Calculated properties

According to PW91, 2H-silicon carbide (P63mc, no. 186) (+1.5% biaxial strain in the (0001) plane) has a calculated largest Eg near the Fermi energy of 2.467 eV and a calculated E_gap (HOMO-LUMO) of 2.467 eV. As measured, unstrained SiC (2H, P63mc) has a band gap of 3.3 eV.
According to DFT-PBE, F at the O position (F_O) in scheelite-type calcium selenate (1 out of 16) has a calculated largest Eg near the Fermi energy of 2.598 eV and a calculated E_gap (HOMO-LUMO) of 0.527 eV.
According to HSE06@PBE, a neutral Se self-interstitial (Se_i) in trigonal ordered AlSe0.75S0.25 (P3m1, no. 156) (simulation box of 32 atoms) has a calculated largest Eg near the Fermi energy of 1.710 eV and a calculated E_gap (HOMO-LUMO) of 1.710 eV.
At the hybrid DFT (HSE06) level, a neutral In vacancy in InAlAsSb (R3m) (28-atom cell) (remark: doubtful: the step to a band edge, which was taken from another method's bands, may not hold here) shows a calculated largest Eg near the Fermi energy of 0.478 eV and a calculated E_gap (HOMO-LUMO) of 0.038 eV.
At the DFT-PBE level, monoclinic ordered Sn0.75Ge0.25O2 (P2/m, no. 10) shows a calculated largest Eg near the Fermi energy of 0.253 eV and a calculated E_gap (HOMO-LUMO) of 0.253 eV.
According to DFT (LDA), monoclinic ordered MoS1.5Se0.5 (P21/m, no. 11) has a calculated largest Eg near the Fermi energy of 0.637 eV and a calculated E_gap (HOMO-LUMO) of 0.637 eV. Experiment gives MoS1.5Se0.5 (alloy, P63/mmc) an optical gap of 1.79 eV (1 layer, photoluminescence).
According to DFT-PBEsol, F at the O position (F_O) (site 3 of 10) in monoclinic Os3Sn15O14 (Cm, no. 8) (1 out of 14) has a calculated largest Eg near the Fermi energy of 1.531 eV and a calculated E_gap (HOMO-LUMO) of 0.000 eV.
According to DFT (r2SCAN), a neutral N self-interstitial (N_i) in trigonal ScInAlN3 (P3m1, no. 156) (simulation box of 24 atoms) has a calculated largest Eg near the Fermi energy of 0.750 eV and a calculated E_gap (HOMO-LUMO) of 0.000 eV.
At the DFT-PBE level, rhombohedral CrVO3 (R32, no. 155) shows a calculated largest Eg near the Fermi energy of 0.736 eV and a calculated E_gap (HOMO-LUMO) of 0.000 eV.
At the DFT-PBE level, trigonal SnSi5C6 (P3m1, no. 156) shows a calculated largest Eg near the Fermi energy of 0.372 eV and a calculated E_gap (HOMO-LUMO) of 0.372 eV.
According to r2SCANh, a neutral Se vacancy (V_Se) in 2H-tungsten diselenide (simulation box of 24 atoms) has a calculated largest Eg near the Fermi energy of 1.112 eV and a calculated E_gap (HOMO-LUMO) of 1.112 eV. When undoped WSe2 (P63/mmc) is measured, the band gap is 1.21 eV (indirect, bulk).
At the vdW-DF-C09 level, Sb at the S position (Sb_S) (site 1 of 4) in monoclinic Zn3S2Se (Cm, no. 8) (8.33% Sb doping) shows a calculated largest Eg near the Fermi energy of 1.210 eV and a calculated E_gap (HOMO-LUMO) of 0.000 eV.
At the HSE06@PBE level, trigonal ordered ZnS0.5Te0.5 (P3m1, no. 156) shows a calculated largest Eg near the Fermi energy of 1.088 eV and a calculated E_gap (HOMO-LUMO) of 1.088 eV. In experiments on ZnS0.5Te0.5 (alloy), the band gap is 2.36 eV.
At the r2SCAN+rVV10 level, rhombohedral K2O6BrCl (R3m, no. 160) shows a calculated largest Eg near the Fermi energy of 4.693 eV and a calculated E_gap (HOMO-LUMO) of 4.693 eV.
According to DFT-PBEsol, In at the Hf position (In_Hf) (site 2 of 2) in orthorhombic ordered Hf0.75Zr0.25O2 (Pmm2, no. 25) (1 out of 6) (remark: doubtful: the moment doesn't fit the electron count, so bands are partly filled on this k-mesh) has a calculated largest Eg near the Fermi energy of 3.921 eV and a calculated E_gap (HOMO-LUMO) of 0.000 eV.
At the vdW-DF-C09 level, trigonal Mg2VBr6 (P-31m, no. 162) shows a calculated largest Eg near the Fermi energy of 0.987 eV and a calculated E_gap (HOMO-LUMO) of 0.987 eV.
According to DFT-PBEsol, tetragonal MnRh2O4 (I41/amd, no. 141) has a calculated largest Eg near the Fermi energy of 0.600 eV and a calculated E_gap (HOMO-LUMO) of 0.600 eV.
According to DFT-PBEsol, In at the Cd position (In_Cd) in rhombohedral MgCdSn2O6 (R3, no. 146) (1 out of 4) has a calculated largest Eg near the Fermi energy of 1.509 eV and a calculated E_gap (HOMO-LUMO) of 0.000 eV.
At the DFT-PBEsol level, neutral In on the Ga site (In_Ga) in a sheet of ordered In0.5Ga0.5Se (simulation box of 48 atoms) shows a calculated largest Eg near the Fermi energy of 1.658 eV and a calculated E_gap (HOMO-LUMO) of 1.658 eV.
At the HSEsol level, half-Heusler ScAuSn (F-43m) (remark: doubtful) shows a calculated largest Eg near the Fermi energy of 0.298 eV.
At the PBE+D3(BJ) level, Cd substituting for Zn (next to 1 S and 3 Te) in Zn4SSeTe2 (P3m1) (1 in 16) shows a calculated largest Eg near the Fermi energy of 0.281 eV and a calculated E_gap (HOMO-LUMO) of 0.281 eV.
According to rev-vdW-DF2, a neutral Li interstitial (Li_i) in rhombohedral Zn3GeO4 (R3m, no. 160) (simulation box of 32 atoms) (remark: doubtful: the cells may differ in a second way, such as a distortion that only some of them made, so their differences needn't come from the stated change) has a calculated largest Eg near the Fermi energy of 0.590 eV and a calculated E_gap (HOMO-LUMO) of 0.000 eV.
At the HSE06@PBE level, a neutral Se vacancy (V_Se) in trigonal Ge3SSeTe (P3m1, no. 156) (simulation box of 24 atoms) (remark: doubtful: the step to a band edge, which was taken from another method's bands, may not hold here) shows a calculated largest Eg near the Fermi energy of 0.689 eV and a calculated E_gap (HOMO-LUMO) of 0.689 eV.
At the DFT-PBEsol level, monoclinic SrC2N2S2 (C2/c, no. 15) shows a calculated largest Eg near the Fermi energy of 3.686 eV and a calculated E_gap (HOMO-LUMO) of 3.686 eV.